Computed values

CrN (I4/mmm) (+1.2% biaxial strain in the (001) plane) was studied in r²SCAN, where its maximum site-projected spin moment equals 2.535 μB. Experiment gives unstrained CrN (orthorhombic antiferromagnetic, Pnma) an ordered moment of 2.36 μB (for Cr, neutron diffraction).

Within GGA-PBE, Pd5Ni3Cu2C2 (No. 216) is found to have a maximum site-projected spin moment of 0.600 μB.

Fe2PdAs (No. 82) was studied in GGA-PBE, where its maximum site-projected spin moment equals 2.620 μB.

AgCrSeTe (No. 160) ((0001) in-plane biaxial strain of +3%) was studied in HSE, where its maximum site-projected spin moment equals 3.342 μB.

Rh21Pd6Ni (No. 99) was studied in GGA-PBE, where its maximum site-projected spin moment equals 0.820 μB.

Within GGA-PBE, VP2O7 (P21) (+2.4% biaxial strain in the (100) plane, other dimensions held) is found to have a maximum site-projected spin moment of 0.799 μB, a strain energy E_s of 4.443 meV atom⁻¹ and a mean biaxial stress (tension positive) of 2.795 GPa.

TlCoO2 (Pna21) was studied in PBE+U, where its maximum site-projected spin moment equals 2.630 μB.

Within GGA-PBEsol, ordered K0.5Rb0.5MnF3 (No. 225) (+2.25% biaxial (001) strain at constant perpendicular cell length) is found to have a maximum site-projected spin moment of 4.865 μB.

Ba5Fe2Cr3O14 (No. 8) was studied in r²SCAN, where its maximum site-projected spin moment equals 3.890 μB.

Within r²SCAN, MgV2Nb2O9 (No. 36) is found to have a maximum site-projected spin moment of 1.810 μB.

Within GGA-PBE, VMoSi4 (No. 3) is found to have a maximum site-projected spin moment of 0.000 μB.

Within GGA-PBE, SrMn2O4 (C2/c) (+1.5% uniaxial strain along [100], other dimensions held) is found to have a maximum site-projected spin moment of 2.959 μB, a strain energy E_s of 1.069 meV atom⁻¹ and a uniaxial stress (+ tensile, − compressive) of 1.784 GPa.

Mn6PbGeC2 (P4/mmm) was studied in r²SCAN, where its maximum site-projected spin moment equals 3.241 μB.

Mo3ReS5Se3 (No. 156) ((0001) in-plane biaxial strain of +1.6%) was studied in LAK, where its maximum site-projected spin moment equals 1.005 μB.

Within r²SCAN, Mn2HfTiO6 (R3) (+1% biaxial strain in the (0001) plane) is found to have a maximum site-projected spin moment of 4.388 μB.

Within PBE+U, MnSeO4 (No. 63) (alternating spin-up and spin-down (001) planes) is found to have a maximum site-projected spin moment of 4.082 μB. In experiments on MnSeO4 (α, NiSO4 type, Cmcm), the ordered moment is 4.76 μB (for Mn, 5 K, neutron diffraction).

Mn4Hg3Pd (No. 229) was studied in WC, where its maximum site-projected spin moment equals 3.819 μB.

Within HSEsol, Cs3CeF6 (No. 225) is found to have a maximum site-projected spin moment of 0.929 μB.

Within rev-vdW-DF2, MnCl2 (C2/m) (-3% biaxial strain in the (001) plane, other dimensions held) is found to have a maximum site-projected spin moment of 4.374 μB, a strain energy E_s of 12.20 meV atom⁻¹ and a mean biaxial stress (tension positive) of -2.787 GPa.

Within r2SCAN0, LiMnPO4 (No. 113) (remark: not the ground state) is found to have a maximum site-projected spin moment of 4.597 μB. Experiment gives LiMnPO4 (Pnma) an ordered moment of 4.29 μB (for Mn).

Fe3RhN (No. 221) was studied in HSE03, where its maximum site-projected spin moment equals 3.079 μB.

Within GGA-PBE, Ni20B6Sn3 (Fm-3m) is found to have a maximum site-projected spin moment of 0.000 μB.

Within r²SCAN, KNaNiF4 (Fmm2) (+2% biaxial strain in the (110) plane) is found to have a maximum site-projected spin moment of 1.706 μB, a strain energy E_s of 2.510 meV atom⁻¹ and a mean biaxial stress (tension positive) of 1.758 GPa.

PdNi (No. 187) (alternating spin-up and spin-down (0001) planes) was studied in GGA-PBE, where its maximum site-projected spin moment equals 0.754 μB and its total energy relative to the FM-initialised calculation equals 51.50 meV per Ni atom.